trigonal HgAg5SbO6 (P-31c) by r2SCAN0 => calculated bandgap 1.56 eV
B2 KBr by r2SCAN+D4 => calculated bandgap 4.83 eV; vs experiment: KBr (Fm-3m): band gap = 7.5 eV
YAlN2 (P3m1), on the lattice of InAlN2 by r²SCAN => calculated bandgap 2.34 eV
rhombohedral AlLaO3 by GW (G₀W₀@PBE) => calculated bandgap 5.96 eV; vs experiment: band gap = 5.6 eV (perovskite)
monoclinic Zn3MgO4 (Pm), +3% shear strain between [100] and [001] by SCAN => calculated bandgap 1.65 eV; vs experiment: Zn3MgO4 (alloy, P63mc): band gap = 3.83 eV (film, optical absorption)
tetragonal ScYN2 (P4/mmm), +5.4% shear strain between [001] and [110] by PBE0 (remark: doubtful: the step to a band edge, which was taken from another method's bands, may not hold here) => calculated bandgap 1.55 eV
monoclinic GeSn3O8 (C2/m) by HSE03 => calculated bandgap 2.10 eV
rhombohedral GaIn3O6 (R3) by HSE06 => calculated bandgap 2.99 eV
monoclinic Hf3C2N (C2/m), +0.75% biaxial strain in the (010) plane by PBE => calculated bandgap 0.00 eV
wurtzite ZnO (P63mc) by PBE0@PBE => calculated bandgap 3.25 eV; vs experiment: band gap = 3.4 eV
trigonal Cu3CdS2Se2 (P3m1), at 8 GPa by PBEsol => calculated bandgap 0.00 eV
Cd4HgSe5 (I-4m2), +1% biaxial strain in the (100) plane by HSE06 => calculated bandgap 1.05 eV
cubic Zn4Se3S (P-43m) by HSE06 => calculated bandgap 2.67 eV
orthorhombic Nb2VHfN4 (Pmm2), on the lattice of HfTiNb2N4 by SCAN => calculated bandgap 0.00 eV
In3Al5Sb8 (Cm), +3% biaxial strain in the (010) plane by B3LYP+D3(BJ) => calculated bandgap 1.15 eV
LiHTaNbO6 (R3) by HSEsol => calculated bandgap 4.37 eV